First-principles data

We ran LDA on Fe6GaTl (space group P4/mmm) (-0.75% biaxial strain in the (001) plane) and found that its mean atomic volume is 12 Å³ per atom. When Hg2SeTe (space group I-42m) is calculated with r²SCAN, the mean atomic volume is 32 Å³ per atom. We ran GFN1-xTB (tight binding) on 4H-SiC and found that its mean atomic volume is 11 Å³ per atom. In experiments on SiC (R3m), the volume is 10.36 Å³/atom (diffraction). We ran PBEsol on Co (space group Cmcm) (spins ferromagnetic) and found that its mean atomic volume is 10 Å³ per atom. When Co (Fm-3m) is measured, the volume is 11.17 Å³/atom (diffraction). When Zr3NiLiCuAl3 (space group P-62c) (at 12 GPa) is calculated with MACE-MPA-0 (machine-learned potential), the mean atomic volume is 15 Å³ per atom. When In6Ga2N (space group Fm-3m) is calculated with MACE-MPA-0 (machine-learned potential), the mean atomic volume is 23 Å³ per atom. We ran SCAN on HfPd (space group Pmma) and found that its mean atomic volume is 18 Å³ per atom. We ran CHGNet 0.3.0 (machine-learned potential) on CaAg2 (space group Imma) ((001) in-plane biaxial strain of +1%) and found that its mean atomic volume is 24 Å³ per atom. When unstrained CaAg2 (Imma) is measured, the volume is 23.05 Å³/atom (diffraction). We ran MACE-MPA-0 (machine-learned potential) on Na3AuTe2 (space group I4132) (uniaxial strain ∥ [111]: +3.6%) and found that its mean atomic volume is 32 Å³ per atom. We ran r2SCAN+D3(BJ) on C12H12S4 (space group P21/c) and found that its mean atomic volume is 10 Å³ per atom. In experiments on C12H12S4 (P21/c), the volume is 10.66 Å³/atom (296 K, diffraction). We ran r²SCAN on HfMn2Ni9 (space group I4/mmm) (67% unlike-species pairs, I4/mmm ordering) and found that its mean atomic volume is 12 Å³ per atom. We ran r²SCAN on K3CrO8 (space group I-42m) and found that its mean atomic volume is 14 Å³ per atom. Measurements on K3CrO8 (I-42m) find a volume of 14.14 Å³/atom (173 K, diffraction). We ran HSE06 on Mg2CdZnTe4 (space group I-42m) (-1% biaxial strain in the (001) plane) and found that its mean atomic volume is 33 Å³ per atom. We ran r²SCAN on θ-TaN (space group P-6m2) ((10-10) in-plane biaxial strain of -1.2%) and found that its mean atomic volume is 11 Å³ per atom. In the lab, unstrained TaN (P-6m2) shows a volume of 10.78 Å³/atom (diffraction). We ran optB88-vdW on InBi2 (space group P6/mmm) (uniaxial strain ∥ [1-100]: -0.8%) and found that its mean atomic volume is 33 Å³ per atom. We ran PBEsol on Hf3MoN3 (space group R3m) (under an applied pressure of 6 GPa) and found that its mean atomic volume is 12 Å³ per atom. We ran HISS on Cu2MnSnS4 (space group Fmm2) and found that its mean atomic volume is 21 Å³ per atom. We ran PET-MAD-S 1.6 (machine-learned potential) on CdSc4P4Se (space group R3m) and found that its mean atomic volume is 26 Å³ per atom. We ran r²SCAN on RbLi2AsCl6 (space group R-3) and found that its mean atomic volume is 27 Å³ per atom. When Ba3SSe2 (space group P-3m1) ((11-20) in-plane biaxial strain of +1%) is calculated with MACE-MPA-0 (machine-learned potential), the mean atomic volume is 36 Å³ per atom. We ran LDA on Co2Mo2Si3Ge (space group P4mm) and found that its mean atomic volume is 12 Å³ per atom. When Ti4Se3S (space group C2) is calculated with PET-OMat-S (machine-learned potential), the mean atomic volume is 17 Å³ per atom. We ran PBEsol on TiNb5NiPt (space group Pmm2) ((100) in-plane biaxial strain of +1.5%) and found that its mean atomic volume is 17 Å³ per atom. We ran r²SCAN on Ir4Sb4TeS3 (space group R3) and found that its mean atomic volume is 20 Å³ per atom. We ran PET-OMat-S (machine-learned potential) on BaLaTi2N5 (space group P4/mmm) (+1% uniaxial strain along [001]) and found that its mean atomic volume is 15 Å³ per atom. When Pt3S4 (space group R-3m) (at 1 GPa) is calculated with r²SCAN, the mean atomic volume is 18 Å³ per atom. When Y4CuAg2In (space group R-3m) is calculated with SOGGA, the mean atomic volume is 23 Å³ per atom. We ran optB88-vdW on Sr2Pd3ZnGe4 (space group P-4m2) and found that its mean atomic volume is 20 Å³ per atom. We ran MACE-MPA-0 (machine-learned potential) on L12 TiPd3 (space group Pm-3m) (-2% biaxial strain in the (111) plane) and found that its mean atomic volume is 15 Å³ per atom. As measured, unstrained TiPd3 (Pm-3m) has a volume of 13.94 Å³/atom (diffraction). We ran PET-OMat-S (machine-learned potential) on Ir5RhCo10 (space group C222) and found that its mean atomic volume is 12 Å³ per atom. We ran optB88-vdW on ZrTaW2C4 (space group C2/m) (under an applied pressure of 1.5 GPa) and found that its mean atomic volume is 11 Å³ per atom. When TiMoN2 (space group R-3m) is calculated with optPBE-vdW, the mean atomic volume is 10 Å³ per atom.